DFT results

1. rhombohedral ordered In0.5GaAl0.5O3 [#146]: LDA (remark: doubtful: it includes the strain energy of another functional's geometry) energy of mixing from Ga3AlO6 and In3AlO6 in the R3 structure 21.35 meV/atom
2. rock-salt MgS [Fm-3m], (001) surface, 10.4 Å film: HSE06@PBE calculated band gap 4.01 eV
3. rock-salt AlAs [Fm-3m], neutral As vacancy, 54-atom cell, Al-rich: LAK (remark: doubtful: it includes the strain energy of another functional's geometry) defect formation energy 0.19 eV
4. ordered MoSeTe0.25S0.75, two-dimensional crystal: PBE energy of formation -0.57 eV/atom
5. SnGe5Si2 [P3m1], neutral Si vacancy (next to 1 Ge and 3 Sn), 32-atom cell, from the pure elements: LDA (remark: doubtful: it includes the strain energy of another functional's geometry) defect formation energy 1.56 eV
6. hexagonal TaWCo6 [#187], neutral N_{i} defect, relative to the pure elements, supercell of 24 atoms: r2SCAN (remark: doubtful: it includes the strain energy of another functional's geometry) defect formation energy -0.03 eV
7. tetragonal ordered Ga0.8Al0.2N (1 0 0) surface [#82], t_film = 3.5 Å: HSE06@PBE calculated smallest direct gap 1.705 eV; vs expt.: Ga0.8Al0.2N (alloy, wurtzite, P63mc): band gap = 3.88 eV (film, 295 K, optical transmission)
8. IrPt3GeSi3 [Pm], Ga substituting for Pt (next to 1 Ge, 2 Ir, 2 Pt and 5 Si), 8.33% Ga: PBE density of states within about 0.4 eV of the Fermi level 0.274 states/eV per atom
9. omega-phase titanium (10-10) surface, t_film = 10.6 Å: PBEsol work function 3.56 eV; vs expt.: Ti (hcp, P63/mmc): work function = 4.33 eV
10. hexagonal InScO3 (10-10) surface [#194], t_film = 9.0 Å: PBE mean distance to the nearest neighbour 2.080 Å, distance between the film's outermost nuclei 7.864 Å, shortest distance between two atoms 1.937 Å
11. rhombohedral Al3Ni2 (0001) surface [#166], t_film = 9.9 Å: AM05 work function 4.07 eV
12. trigonal HfZr2CN2 [#164]: PBE (remark: doubtful: it includes the strain energy of another functional's geometry) energy of formation -1.65 eV/atom